Os₃AsP₅(011) slab in Pmn2₁, No. 31 by r²SCAN+rVV10 (remark: may be polar) => surface formation energy 2.32 J m⁻²
pyrochlore lutetium pyrogermanate, V(O)× center by r2SCAN => change in total supercell magnetisation on introducing a vacancy 0.00 μ_B
KTaMoO₆ in Cc, No. 9, gap: HSE06, wavelength: 589, thickness: 500 by r2SCAN => computed Kane energy at the minimum direct band gap 0.06 eV
Ac₂GaN₃ in Pnma, No. 62 by r²SCAN+rVV10 => rigidity modulus 66 GPa, Young's modulus of elasticity 167 GPa
In₅Os(BO₃)₆ in P3̄, No. 147 by r2SCAN (remark: the magnetic order is undecided) => maximum atomic magnetic moment μ_max 0.57 μ_B, μ_0M_s 0.04 T, energy of the lowest non-ferromagnetic order relative to the ferromagnetic state 0.0 meV per magnetic atom
Ga₁₁AlO₁₈(010) slab in Cm, No. 8 by r²SCAN+rVV10 => surface formation energy 1.99 J m⁻²
InSeS in P2₁/c, No. 14 by HSE06 => computed direct band gap 2.41 eV
SrPd₅(112̄1) slab in P6/mmm, No. 191 by r2SCAN => surface formation energy 1.36 J m⁻²
ScGeV₂N₂ in P6₃/mmc, No. 194 by r2SCAN => average volume per atom 11.8 Å³ per atom
Li₄CoFe₃O₈ in Pmma, No. 51 by r²SCAN+U => maximum atomic magnetic moment μ_max 4.00 μ_B, μ_0M_s 1.53 T, energy of the lowest non-ferromagnetic order relative to the ferromagnetic state 1 meV per magnetic atom
ZnGa₄As₄Te in I4̄, No. 82 by DD-r²SCANH with spin-orbit coupling => computed VBM–CBM gap 1.26 eV
Mg₇Pt₂₃Au₄ in Cmmm, No. 65 by r2SCAN => E_f -0.51 eV per atom
NaRh₃O₆ in C2/m, No. 12 by r2SCAN => calculated density 5.42 g/cm³, cohesion energy 4.49 eV per atom, D(E_F) 0.498 per eV per atom
MgTiGa₂B₃ in P3̄m1, No. 164 by r2SCAN => calculated density 4.82 g/cm³, cohesion energy 4.85 eV per atom, D(E_F) 0.149 per eV per atom
LuAuS2 in R-3m, P on S's site by the study of a defect (r²SCAN, along one configuration coordinate) => acceptor emission bandwidth at RT 0.36 eV, HR factor of the defect 13.5
MgTa₂O₄(010) slab in Pnnm, No. 58 by r2SCAN => surface formation energy 1.47 J m⁻²
LaBi₂O₄Cl in P4/mmm, No. 123 by HSE06 => computed VBM–CBM gap 2.20 eV; vs experiment: LaBi2O4Cl (P21/c): band gap 2.79 eV (powder, optical absorption edge)
thorium oxytelluride in P4/nmm, No. 129 by HSE06 => computed VBM–CBM gap 1.42 eV; vs experiment: optical gap 1.45 eV (at an unstated temperature, by optical absorption, on a single crystal)
LiTaO₂ in P6₃/mmc, No. 194 by r²SCAN+rVV10 => average volume per atom 9.6 Å³ per atom
Ca₂Pr₆O₇Br₈ in Pmm2, No. 25, no spin by r²SCAN+rVV10 => E_f -3.01 eV per atom
Sc₂CuAu(110) slab in Fm3̄m, No. 225 by r2SCAN => surface formation energy 1.31 J m⁻²
Pt₄CdGa₄Si₃ in R3m, No. 160 by r2SCAN => average volume per atom 17.5 Å³ per atom
potassium sulfide in Pnma, No. 62 by r²SCAN+rVV10 => calculated density 2.05 g/cm³, ΔE vs. competing phases 7 meV atom⁻¹, cohesion energy 2.90 eV per atom; vs experiment: K2S (Fm-3m): cohesive energy 2.89 eV per atom (heats of formation); K2S (phase not stated): density 1.805 g/cm³ (287 K, cubic)
Li₂MgSiTe₄ in I4̄, No. 82 by HSE06 => computed VBM–CBM gap 2.57 eV